C12H23NO6 (P1): calculated and measured properties

Volume: calculated: r2SCAN+rVV10 8.35 Å³/atom | expt.: 8.85 Å³/atom (170 K, diffraction)